spinel MgV2O4 (space group #227), under uniaxial strain of -0.8% in the [001] direction by PBEsol (remark: not the ground state) → cell volume per atom 10 Å3/atom [measured: unstrained MgV2O4 (Fd-3m): volume = 10.66 Å³/atom (diffraction)]